Computed values

According to optB86b-vdW, yttrium scandium aluminum oxide (Y3Sc2Al3O12) in Ia-3d, no. 230 has a lattice constant a of 12.346 Å. Experiment gives it a = 12.271 Å (garnet).
At the MS2 level, 2H-WSe2 shows a volume of 21.7 Å³/atom. In experiments on it, the volume is 20.15 Å³/atom (diffraction).
At the PBE level, the Ce-Ni compound Ce7Ni3 in P6_3mc, no. 186 shows a formation energy of -0.17 eV/atom.
At the PBEsol level, EuKPSe4 in P2_1/m, no. 11 shows a volume of 28.2 Å³/atom. Experiment gives it a volume of 29.30 Å³/atom (173 K, diffraction).
At the HSE06 level, Ca4LaO10B3 in Cm, no. 8 shows a lattice constant a of 8.155 Å, a lattice constant b of 16.077 Å, a lattice constant c of 3.634 Å and a cell angle β of 101.47 degrees. In experiments on it, a = 8.168, b = 16.081, c = 3.63 Å (X-ray diffraction, on the paper's own axes).
At the RPBE level, GdVO4 in I41/amd (remark: in its own antiferromagnetic order) shows a magnetic moment of 0.00 μB/atom.
At the r2SCAN+D3 level, Cs2ZnSn3Se8 in P212121 shows a volume of 32.7 Å³/atom. Experiment gives it a volume of 32.44 Å³/atom (293 K, diffraction).
At the r2SCAN0 level, rock-salt NaBr shows an elastic constant C33 of 47.0 GPa, an elastic constant C44 of 11.0 GPa and an elastic constant C66 of 11.0 GPa. As measured, it has a C44 of 10.7 GPa (4.2 K).